- As (arsenic) (Pmma): DFT (r2SCAN) E_f 0.02 eV atom⁻¹ [observed: As (γ, yellow, cubic): formation enthalpy 3.5 kcal/mol, or 0.152 eV/atom (298 K)]
- VFeN2 (P6_3/mmc): DFT (r2SCAN) E_f -0.60 eV atom⁻¹
- Be15Ni2Hf2 (R-3m): DFT (r2SCAN) E_f -0.30 eV atom⁻¹
- Ir2Mo3Nb3 (R32): DFT (r2SCAN) E_f -0.31 eV atom⁻¹
- MnP2 (Pnnm): DFT (r2SCAN) E_f -0.40 eV atom⁻¹
- β-ZnCePO: DFT (r2SCAN) E_f -2.05 eV atom⁻¹
- ZrNiI6 (R3): r2SCAN+rVV10 E_f -0.78 eV atom⁻¹
- Cs2O (dicesium oxide) (Pbcn): DFT (PBE) E_f -0.91 eV atom⁻¹ [observed: Cs2O (hexagonal, R-3m): formation enthalpy -1.195 eV/atom (298 K)]
- Sc3Fe5O12 (P1): DFT (r2SCAN) E_f -2.44 eV atom⁻¹
- BeSrSi2N4 (P-62c): DFT (PBE) E_f -1.22 eV atom⁻¹
- scheelite-type KTcO4 (I41/a): DFT (PBE) E_f -1.76 eV atom⁻¹ [observed: formation enthalpy -1022 kJ/mol (assessed cycle from measured solution and combustion enthalpies)]
- BaSn3 (P63/mmc): DFT (r2SCAN) E_f -0.49 eV atom⁻¹ [observed: formation enthalpy -46.5 kcal/mol (298 K)]
- VMgLiF7 (C2): r2SCAN+U E_f -3.29 eV atom⁻¹
- RhKS2 (R-3m): DFT (r2SCAN) E_f -0.94 eV atom⁻¹
- La2ScAlS6 (Pmc21), no spin: DFT (PBE) E_f -1.84 eV atom⁻¹
- TaK3Te4 (P-42_1c): DFT (PBE) E_f -0.79 eV atom⁻¹